Computed values

1. WMo7Ir5Pt3 (#6): r2SCAN+rVV10 density of states within about 0.4 eV of the Fermi level 0.558 states/eV per atom
2. Li2PdBr4 (#123): HSE06@PBE calculated band gap 1.77 eV
3. ordered Si0.5Sn0.5 (#44): MACE-MPA-0 (machine-learned potential) bulk modulus 56 GPa
4. PbHgSeTe (#160): PET-OMat-S (machine-learned potential) lowest optical phonon at the zone centre (negative if imaginary) 15.69 cm⁻¹
5. Cu3Sn4O12 (#204): WC density of states within about 0.4 eV of the Fermi level 0.315 states/eV per atom, spin polarisation near the Fermi level 36.31 %, largest spin moment on one atom 0.181 μB
6. ZrNbN2 (#187), biaxially strained by -1.5% in the (0001) plane: SevenNet-l3i5 (machine-learned potential) lowest optical phonon at the zone centre (negative if imaginary) 160.3 cm⁻¹
7. Sr2TiHfO6 (#123), 6 GPa: optB88-vdW volume 12.8 Å³/atom
8. ordered Mg0.8Hg0.2O (#71): PBE+D3 (remark: doubtful) hole mass (harmonic mean over directions) 2.148 m_e
9. Ga2Al3P2As3 (#160), in the In2Al3P2As3 lattice: DFT (PBE) mean distance to the nearest neighbour 2.500 Å, mean distance from the Ga site to its 4 nearest neighbours 2.521 Å
10. CuP2 (P21/c), +1.5% shear strain between [010] and [001]: PET-OMat-S (machine-learned potential) energy relative to the unstrained cell 0.730 meV/atom, shear stress 0.941 GPa
11. hcp Sc: DFT (PBEsol) lowest optical phonon at the zone centre (negative if imaginary) 135.8 cm⁻¹
12. SbAsSe2Te, 2D sheet: DFT (PBEsol) (remark: doubtful) ionization energy 5.33 eV
13. AuAg (#74): r2SCAN meta-GGA (remark: doubtful: it includes the strain energy of another functional's geometry) formation energy -0.06 eV/atom; vs measured: Ag0.5Au0.5 (alloy, Fm-3m): formation enthalpy -0.95 kcal/mol (solid solution)
14. In4PAsSb2 (I-4): PET-OMat-S (machine-learned potential) formation energy -0.16 eV/atom
15. AgAl3 (#65): AM05 (remark: doubtful) mean Fermi velocity 10.51 10⁵ m/s
16. BeCd3S2Se2 (#156): r2SCAN meta-GGA calculated band gap 1.42 eV
17. NaCdC12 (P6/mmm): DFT (PBEsol) density of states within about 0.4 eV of the Fermi level 0.155 states/eV per atom
18. NiCu (#59): DFT (PBEsol) volume 10.8 Å³/atom
19. CuSiO3 (#155): DFT (PBEsol) volume 8.7 Å³/atom; vs measured: CuSiO3 (R-3): volume 15.50 Å³/atom (diffraction)
20. Al3PAs2 (#44), -1% strain applied along the [010] axis: PBEsol+SOC hole mass (harmonic mean over directions) 0.270 m_e
21. ordered RuGe0.5Si0.5 (#4): DFT (PBEsol) calculated smallest direct gap 0.290 eV; vs measured: RuGe0.5Si0.5 (alloy, P213): band gap 0.2 eV (electrical transport)
22. VSSe, sheet: DFT (PBEsol) net magnetic moment 0.28 μB/atom
23. ordered Sn0.2Si0.8C (#160), +3% (0001) biaxial strain, out-of-plane dimension fixed: HSE06 hybrid DFT calculated band gap 1.83 eV
24. BiFe2AlO6 (#146): MACE-MPA-0 (machine-learned potential) volume 11.5 Å³/atom
25. ordered W0.4Mo0.6 (#12), uniaxial ε_[100] = +1.5%, ε_⊥ = 0: r2SCAN meta-GGA calculated band gap 0.00 eV
26. Ba3Al2TiO8 (#8), biaxially strained by +1% in the (001) plane: r2SCAN meta-GGA calculated band gap 2.84 eV
27. zincblende InP (#216), biaxially strained by +1% in the (001) plane: GFN1-xTB (tight binding) volume 26.9 Å³/atom; vs measured: unstrained InP (F-43m): volume 25.03 Å³/atom (diffraction)
28. CdHgPF (#187): DFT-LDA lattice constant a 4.248 Å, lattice constant c 5.205 Å, density 7.412 g/cm³, mean distance to the nearest neighbour 2.452 Å
29. CaVGe2O7 (#40): r2SCAN meta-GGA largest spin moment on one atom 1.050 μB
30. CaCdGe (#189): DFT (PBEsol) (remark: doubtful) density of states within about 0.2 eV of the Fermi level 0.108 states/eV per atom
31. Ti3VGe4Si4 (#44): MACE-MPA-0 (machine-learned potential) shear modulus (Hill average) 55.14 GPa, Young's modulus (Hill average) 141.4 GPa, Poisson's ratio (Hill average) 0.282, longitudinal speed of sound in a polycrystal 5.701 km/s, transverse speed of sound in a polycrystal 3.141 km/s, elastic Debye temperature 424.6 K
32. CrNiSe2 (#164), 2.5 GPa: DFT (PBEsol) volume 15.2 Å³/atom